Computed values

cubic AsB, at 3 GPa by DSH → calculated VBM–CBM gap 1.90 eV [lab value: AsB (zincblende, F-43m) at ambient pressure: band gap 1.83 eV (single crystal, UV-Vis transmission)]
rhombohedral Ag6F8Sr (space group R-3, #148), uniaxial ε_[1-100] = +3%, ε⊥ = 0 by RS-DDH → calculated VBM–CBM gap 3.38 eV
rhombohedral Cu2LaPd (space group R3m, #160) by DFT-r2SCAN → density of electronic states g(E) within roughly 0.2 eV on either side of the Fermi level 0.476 states/eV per atom, mean Fermi speed 4.436 10⁵ m/s
trigonal F6GeLiRb (space group P312, #149) by SOGGA11 (remark: doubtful: it includes the strain energy of another functional's geometry) → formation energy per atom -2.56 eV atom⁻¹
La3Bi6SbAs2 (space group C2/m), +1% biaxial strain in the (010) plane, other dimensions held by PET-OMat-S (machine-learned potential) (remark: doubtful: it relaxed to a cell whose proportions differ from the given one's by over 8%) → lowest zone-centre optic mode frequency (negative when imaginary) 16.40 1/cm
tetragonal HfMnPdTi (space group P4mm, #99) by MACE-MPA-0 (machine-learned potential) (remark: without LO-TO splitting) → top zone-centre optical mode 247 1/cm
monoclinic BaF2Sr (space group C2/m, #12) by BLYP → V/N 28.7 Å^3/atom
monoclinic La4N2S3 (space group C2/c, #15) by DFT-PBEsol → static εr 21.1